Simulation summary

La3TlC (space group Pm-3m) by rev-vdW-DF2 → theoretical Eg 0.00 eV
BiRb2SbO4 (space group C2, No. 5) by DFT-LDA → effective mass of electrons 0.79 m₀
Al3InSc2N6 (space group P-3m1, No. 164) by r2SCANh → theoretical min. direct gap 3.150 eV
Al3Ga5C2O8 (space group P1) by SevenNet-0+D3(BJ) (machine-learned potential) → transverse acoustic velocity vT in polycrystalline form 3.338 km/s, Debye temperature from elastic constants 470.2 K
Au2AgPt3Ca3Sr3 (space group C2, No. 5) by GGA-PBEsol → volume per atom 25.2 Å³/atom
zinc aluminum selenide (space group P-42m, No. 111) by r²SCAN → volume per atom 23.9 Å³/atom; vs experiment: ZnAl2Se4 (I-4): volume 23.58 Å³/atom (diffraction)
LiNa7O4 (space group P-43m, No. 215) by GGA-PBEsol → volume per atom 13.5 Å³/atom
CaBa2SiO (space group C2/m, No. 12) by r²SCAN → D_calc 4.296 g/cm^3, mean nearest-neighbor separation 2.707 Å, a-axis length 9.676 Å, b 10.64 Å, cell length c 7.226 Å, lattice parameter β (conventional cell) 131.8 deg
VZr2N3 (space group Immm, No. 71) by r2SCAN-L → volume per atom 11.3 Å³/atom
NbN2F4 (space group P-1, No. 2) by r2SCAN+D3(BJ) → E_f -2.17 eV atom⁻¹
WZrSe2Te2 (space group P2/m, No. 10) by optB86b-vdW → E_f -0.57 eV atom⁻¹
CuPt-ordered AlInP2, at 1 GPa by r²SCAN → a-axis length 4.001 Å, cell length c 19.65 Å, D_calc 3.727 g/cm^3, mean nearest-neighbor separation 2.401 Å, shortest center-to-vertex distance in the P coordination polyhedron 2.345 Å, longest P bond length in the first coordination shell 2.547 Å